DFT results

According to r2SCAN0, Reuss's bound, as under hydrostatic pressure, orthorhombic diantimony trisulfide has a bulk modulus of 16 GPa. Experiment gives Sb2S3 (Pnma) a bulk modulus of 27.2 GPa (300 K, synchrotron powder XRD). According to LAK, indium monoantimonide-I has a bulk modulus of 37 GPa. Measurements on it find a bulk modulus of 47 GPa (zincblende). According to revPBE, cubic terbium(III) nitride (#225) has a bulk modulus of 152 GPa. Measurements on it find a bulk modulus of 176 GPa (high-pressure X-ray powder diffraction to 43 GPa). According to BEEF-vdW, alpha-beryllium dihydride (#72) has a bulk modulus of 22 GPa. At the rev-vdW-DF2 level, NaCl-type lanthanum monosulphide shows a bulk modulus of 86 GPa. In the lab, it shows a bulk modulus of 89 GPa (powder, synchrotron X-ray diffraction in a diamond anvil cell). At the r2SCANh level, tetragonal erbium vanadate (#141) shows a bulk modulus of 153 GPa. Measurements on it find a bulk modulus of 134 GPa (single crystal, single-crystal XRD in helium). At the r2SCAN level, orthorhombic Fe4O5 (#63) shows a bulk modulus of 204 GPa. In the lab, it shows a bulk modulus of 185.7 GPa (high-pressure Fe4O5, X-ray diffraction under compression). According to PET-OMAD, Reuss's bound at 300 K, on a structure that the potential relaxed and DFT didn't, Rh (Fm-3m) has a bulk modulus of 286 GPa. When it is measured, the bulk modulus is 266.5 GPa (300 K).